When Al2B2N3As (R3m) (at 3 GPa) is calculated with PBE+D3(BJ), the density of states within about 0.2 eV of the Fermi level is 0.094 states/eV per atom.
We ran PBE on Sb$_{2}$TiFeO$_{6}$ (Pmm2) (remark: not the ground state) and found that its calculated band gap is 0.0 eV.
Experiment gives GaAs (F-43m) a Debye temperature of 344 K (0 K). We ran PBEsol on wurtzite gallium arsenide and found that its elastic Debye temperature is 331.1 K.
When TiMoTe$_{4}$ (P$\bar{3}$m1) (-3% (0001) biaxial strain) is calculated with LDA, the calculated band gap is 0.0 eV.
We ran SCAN on BaPbHf$_{2}$O$_{6}$ (Pmm2) and found that its calculated smallest direct gap is 4.109 eV.
Experiment gives Fe3Ge (P63/mmc) a volume of 12.21 Å³/atom (diffraction). We ran PET-OMat-S (machine-learned potential) on Fe$_{3}$Ge (Fm$\bar{3}$m) and found that its volume is 12 Å³ per atom.
We ran PBE on WMo5 (P2/m) (-1% uniaxial strain along [100]) and found that its density of states within about 0.2 eV of the Fermi level is 0.587 states/eV per atom.
Measurements on NaOH (Cmcm) find a formation enthalpy of -425.8 kJ/mol (powder, 298.15 K, solution calorimetry in water). When NaOH (sodium hydroxide) (Pbcm) is calculated with MACE-MPA-0 (machine-learned potential), the formation energy is -1.4 eV per atom.
We ran MACE-MPA-0+D3(BJ) (machine-learned potential) on Ga$_{5}$AlAs$_{6}$ (Cm) (+1.5% (001) biaxial strain) and found that its volume is 23 Å³ per atom.
When a sheet of SnGeSe2 (+2% uniaxial strain along a shortest lattice vector, other dimensions held) is calculated with PBE, the lowest optical phonon at the zone centre (negative if imaginary) is 59.01 cm⁻¹.
When Sn3GeSi2N8 (Pm) (-0.8% biaxial strain in the (010) plane) is calculated with PBE, the longest distance from Si to its first shell of neighbours is 1.839 Å and the strain normal to the (010) plane is 0.381 %.
In the lab, unstrained CrSi2 (P6222) shows a band gap of 0.3 eV (approximate value). We ran r2SCAN on C40 chromium disilicide (-1.5% (0001) biaxial strain) and found that its calculated band gap is 0.6 eV.
When In$_{3}$AlN$_{4}$ (Pm) is calculated with GFN1-xTB (tight binding), the volume is 16 Å³ per atom.
We ran MACE-MPA-0 (machine-learned potential) on HgCdTe2 (F-43m) and found that its energy relative to the P-4m2 order is -1.199 meV/atom.
We ran PBEsol on K2SnGeCl6 (P4/mmm) (at 8 GPa) and found that its lattice constant a is 4.996 Å, its lattice constant c is 9.951 Å, its density is 3.224 g/cm³ and its mean distance to the nearest neighbour is 2.658 Å.
When MoCrC2Te2 (P2/m) is calculated with PBEsol, the volume is 16 Å³ per atom.